Calculated properties

DD-RSH-CAM run on GeH3BrClF in Pnma finished: computed smallest direct gap = 6.450 eV
HSE run on orthorhombic Cu4InGaAl2S8 in Amm2 finished: computed smallest direct gap = 2.004 eV, median energy of the optical transitions = 7.218 eV
HSEsol run on rhombohedral C3H12GaN in R3m finished: computed smallest direct gap = 6.835 eV
GGA-PBEsol run on 10H-ZnS in P63mc finished: computed smallest direct gap = 2.099 eV [experiment: ZnS (sphalerite, F-43m): band gap = 3.7 eV (0 K)]
SCAN+rVV10 run on tetragonal CS2 in P42/mnm finished: computed smallest direct gap = 3.108 eV
HSE06@PBE run on In5P3As2 in C2 finished: computed smallest direct gap = 0.807 eV [experiment: In5P3As2 (alloy, F-43m): band gap = 0.93 eV (film, 4 K, photoluminescence)]
HSE run on rhombohedral Pb4SnSe2Te3 in R-3m, ε_biax = +0.75% in the (0001) plane finished: computed smallest direct gap = 0.780 eV, energy relative to the unstrained cell = 0.772 meV/atom, mean in-plane stress, positive in tension = 0.516 GPa
M06-SX run on trigonal NaLi2LaP2 in P-3m1 finished: computed smallest direct gap = 1.883 eV